Simulation summary

When orthorhombic W3MoS4Se4 [Pmm2] (at 0.5 GPa) is calculated with rev-vdW-DF2, the volume per atom is 19.0 Å³ per atom.
We ran WC on D03-ordered Fe3Al (at 10 GPa) and found that its volume per atom is 10.9 Å³ per atom.
We ran DFT (LDA) on Si2CO2 [I-4m2] and found that its volume per atom is 10.3 Å³ per atom.
When monoclinic In2Si2O7 [C2/m] is calculated with AM05, the volume per atom is 12.2 Å³ per atom. Measurements on In2Si2O7 (C2/m) find a volume of 11.89 Å³/atom (300 K, diffraction).
When ZrTiO4 [P-4m2] (at 4 GPa) is calculated with PET-OMAD-S (machine-learned potential), the volume per atom is 10.2 Å³ per atom.
When monoclinic ordered RuSn0.5Si0.5 [P2_1] is calculated with DFT (PBEsol), the volume per atom is 15.0 Å³ per atom.
We ran DFT (PBEsol) on rhombohedral PbSiC2 [R3m] and found that its volume per atom is 14.0 Å³ per atom.
When tetragonal CaTiO3 is calculated with MACE-MPA-0 (machine-learned potential), the volume per atom is 11.5 Å³ per atom. In experiments on it, the volume is 11.76 Å³/atom (298 K, diffraction).
When trigonal ZrTaWN3 [P3m1] (at 10 GPa) is calculated with DFT (PBEsol), the volume per atom is 10.4 Å³ per atom.
When Li2MgSi2O6 [R-3] (at 6 GPa) is calculated with DFT (PBE), the volume per atom is 8.6 Å³ per atom.
When monoclinic Ga3Al4PAs6 [Cm] is calculated with DFT (PBE), the volume per atom is 23.2 Å³ per atom.
We ran PBE+D3(BJ) on trigonal ordered WS1.5Te0.5 [P3m1] and found that its volume per atom is 18.9 Å³ per atom.
We ran DFT (r2SCAN) on monoclinic PtCrO2 [C2/m] and found that its volume per atom is 11.2 Å³ per atom.
We ran DFT (PBE) on tetragonal Y2GaInN4 [I-4m2] and found that its volume per atom is 13.3 Å³ per atom.
When monoclinic HfTi3Si3Ge [Pm] (+3.6% biaxial strain in the (010) plane) is calculated with DFT (PBE), the volume per atom is 16.5 Å³ per atom.
We ran SevenNet-0+D3(BJ) (machine-learned potential) on tetragonal BaPbZr2O6 [P4/mmm] (at 3 GPa) and found that its volume per atom is 14.6 Å³ per atom.
When tetragonal Ba2HfPbO6 [P4/mmm] is calculated with vdW-DF-cx, the volume per atom is 15.2 Å³ per atom.
We ran PBE+D3(BJ) on cubic Te [Pm-3m] and found that its volume per atom is 31.8 Å³ per atom. Experimentally, Te (P3221) has a volume of 33.77 Å³/atom (diffraction).
We ran DFT (PBE) on FePd2Pt [Fmmm] (spins alternating (010) planes) and found that its volume per atom is 14.7 Å³ per atom.
We ran CHGNet 0.3.0 (machine-learned potential) on Hf2NbTiO8 [P-42m] and found that its volume per atom is 10.9 Å³ per atom.
We ran DFT (PBEsol) on monoclinic SnO2 [C2] (-1% biaxial strain in the (001) plane) and found that its volume per atom is 26.7 Å³ per atom. Experimentally, unstrained SnO2 (P42/mnm) has a volume of 11.97 Å³/atom (diffraction).
We ran DFT (r2SCAN) on SiO2 [I4/mmm] (-3% uniaxial strain along [100]) and found that its volume per atom is 17.2 Å³ per atom. When unstrained SiO2 (P3221) is measured, the volume is 12.56 Å³/atom (diffraction).
When CrSBr [Pmmn] (at 4 GPa) is calculated with rev-vdW-DF2, the volume per atom is 19.8 Å³ per atom.
We ran PBE+U on monoclinic Mn2Ge2O7 [C2/m] and found that its volume per atom is 12.6 Å³ per atom.
When cubic Si3As4 [Fd-3m] is calculated with DFT (PBEsol), the volume per atom is 19.7 Å³ per atom.
We ran DFT (PBEsol) on rhombohedral Ru2O3 [R-3c] and found that its volume per atom is 10.3 Å³ per atom.
When orthorhombic TiNi3Al8 [C222] is calculated with PET-OMat-S (machine-learned potential), the volume per atom is 15.5 Å³ per atom.
When tetragonal Ca4Ga2Mn2O11 [P4/mmm] is calculated with DFT (PBE) (remark: not the ground state), the volume per atom is 11.5 Å³ per atom.
When trigonal Cd2AsCl [P3m1] (-1.2% biaxial strain in the (0001) plane) is calculated with PW91, the volume per atom is 30.5 Å³ per atom.
When hexagonal Pd2Si [P6_3/mmc] (at 4.5 GPa) is calculated with AM05, the volume per atom is 13.5 Å³ per atom. As measured, Pd2Si (P-62m) at ambient pressure has a volume of 13.94 Å³/atom (diffraction).
When hexagonal VTaC2 [P-6] (+1.2% biaxial strain in the (11-20) plane) is calculated with MACE-MPA-0 (machine-learned potential), the volume per atom is 11.1 Å³ per atom.
When tetragonal LiAgH2 [I4_1/amd] is calculated with DFT (LDA), the volume per atom is 8.6 Å³ per atom.